formula & space group & system & method & average volume per atom [Å³ per atom] & experiment \\
\hline
CoAu & R-3m & - & PBEsol & 14.0 & - \\
orthorhombic Au4PbSnP4 & Amm2, no. 38 & -1.5% biaxial strain in the (001) plane & MACE-MPA-0 (machine-learned potential) & 21.0 & - \\
CuCrAsI & R3m & +2% biaxial strain in the (0001) plane & CHGNet 0.3.0 (machine-learned potential) & 25.0 & - \\
cubic WO3 & - & -1% uniaxial strain along [001] & MACE-MPA-0 (machine-learned potential) & 14.3 & unstrained WO3 (P21/c): volume 13.22 Å³/atom (diffraction) \\
cubic AgAl3 & Pm-3m, no. 221 & - & LDA & 16.0 & - \\
fcc Li & - & - & PW91 & 20.3 & volume 21.35 Å³/atom (diffraction) \\
monoclinic Gd2GaAlO6 & Cm, no. 8 & - & MACE-MPA-0 (machine-learned potential) & 13.7 & - \\
orthorhombic B3N2P & Imm2, no. 44 & -0.8% uniaxial strain along [100] & GFN1-xTB (tight binding) & 7.7 & - \\